Computed values

| Crystal | Space group | Case | Method | Remark | Result | measured |
|---|---|---|---|---|---|---|
| Mn1 O5 Si1 Zn1 | P-1 | - | vdW-DF2 | not the ground state | max. atomic spin moment m$_s$ 2.650 μB | - |
| La2Mn2O3Se2 | I4/mmm | (100) surface, 4.0 Å film | r2SCAN | not the ground state | valence band maximum below the vacuum level 4.59 eV | - |
| Hf2 Se10 Sn3 | C2/m | sheet, 1 layer | HSE06+D3(BJ) | - | valence band maximum below the vacuum level 6.38 eV | - |
| Ag1 Pd1 Si2 Sr1 | I-4m2 | (100) facet, 6.5 Å film | HSE06 | - | computed E$_{gap}$ 0.00 eV | - |
| RhSn4 | I41/acd | (110) surface, 8.9 Å film | HSE06 | - | computed E$_{gap}$ 0.00 eV | - |
| Hg4Sr3ZnO8 | R-3m | - | PBEsol | - | ε$_∞$ (isotropic average) 4.450; directionally averaged long-wavelength refractive index 2.109 | - |
| Ca1 Ga1 Zn3 | I4mm | - | r2SCAN | - | unit-cell parameter a 4.212 angstrom; unit-cell parameter c 10.53 angstrom; crystallographic density D$_x$ 5.441 g cm⁻³; mean NN distance 2.640 angstrom; shortest interatomic distance d$_{min}$ 2.464 angstrom | - |
| Ge1 Ni2 Pt4 Si2 | Pm | In$_{\mathrm{Si}}$ (site 2 of 2), 1 in 8 | r²SCAN+rVV10 | - | electronic DOS in a window of about ±0.4 eV centered on the Fermi energy 0.297 states/eV per atom | - |
| La1 Si2 Sr1 Zn2 | P-3m1 | (11-20) facet, 6.3 Å film | WC | - | surface energy γ 1.39 J/m2 | - |
| Se2 Te1 | C2 | neutral O$_{\mathrm{i}}$, 24-atom cell | r²SCANh | - | computed width of the largest electronic gap close to E$_F$ 1.252 eV; computed HOMO-LUMO energy gap ΔE$_{HL}$ 1.252 eV | - |
| Fe5Pt2PdNi2 | Pmmm | (110) surface, 6.4 Å film | r2SCAN | - | work function φ 4.88 eV | - |
| Ba1 P4 Pd2 | I4/mmm | (100) facet, 10.2 Å film | PET-OMat-S (machine-learned potential) | - | surface energy γ 0.50 J/m2 | - |
| Cr1 S5 Se1 Ta2 | Cm | Bi$_{\mathrm{Se}}$, 1 in 4 | HISS | - | M$_{tot}$ per cell 8.998 μB; max. atomic spin moment m$_s$ 2.984 μB | - |
| P1 Rb1 S3 | Immm | (110) facet, 21.4 Å film | LDA | - | conduction band minimum below the vacuum level 3.53 eV | - |
| C3 Cu2 S3 | P-1 | B$_{\mathrm{C}}$ (site 3 of 3), 1 in 12 | r²SCAN+rVV10 | doubtful: it includes the strain energy of another functional's geometry | substitution energy E$_{sub}$ -0.26 eV | - |
| Al9 Cu1 Rh5 | R3 | - | SOGGA11 | - | electronic DOS in a window of about ±0.4 eV centered on the Fermi energy 0.434 states/eV per atom; mixing energy relative to Cu$_2$Al$_3$ and Rh$_2$Al$_3$ in the P-3m1 structure -48.18 meV atom⁻¹ | - |
| Cr1 Pt6 Sb1 | P4/mmm | neutral V$_{\mathrm{Sb}}$, 32-atom cell | PBEsol+DMFT | - | maximum dynamically screened moment of a d shell in the paramagnetic state 3.726 μB; maximum short-time (τ = 0) d-shell moment 3.920 μB | - |
| Br4 Cs5 H1 | I4/mmm | (001) facet, 17.6 Å film | HISS+SOC | - | computed direct band gap 4.252 eV | - |
| Y5Au4Al | P4/mmm | (110) surface, 7.5 Å film | HSE06 | - | work function φ 3.39 eV | - |
| GeSiC3 | Cm | - | PBEsol | doubtful: it relaxed to a cell whose proportions differ from the given one's by over 8% | electronic DOS in a window of about ±0.4 eV centered on the Fermi energy 0.103 states/eV per atom | - |
| Mg2Pd3Sb | - | (11-20) film, about 9 Å thick (on the ordered crystal's own axes), with Li for the outermost Mg | PBEsol | - | electronic DOS in a window of about ±0.2 eV centered on the Fermi energy 0.416 states/eV per atom | - |
| N4 W1 Zn3 | I-42m | O$_{\mathrm{N}}$, 1 in 16 | r2SCAN | - | unit-cell parameter a 4.648 angstrom; unit-cell parameter c 9.047 angstrom; mean distance between the dopant and its 4 nearest neighbours 2.079 angstrom; relative change in volume per atom 0.696 % | - |
| Pb4SnSe4Te | Cm | neutral Pb vacancy (site 4 of 4), 30-atom cell | HLE16 | - | computed width of the largest electronic gap close to E$_F$ 1.374 eV; computed HOMO-LUMO energy gap ΔE$_{HL}$ 0.000 eV | undoped Pb4SnSe4Te (alloy, Fm-3m): band gap 0.14 eV (300 K, handbook value) |
| CaRhGa3 | I4mm | (100) surface, 10.5 Å film | PET-OMat-S (machine-learned potential) | - | surface energy γ 0.82 J/m2 | - |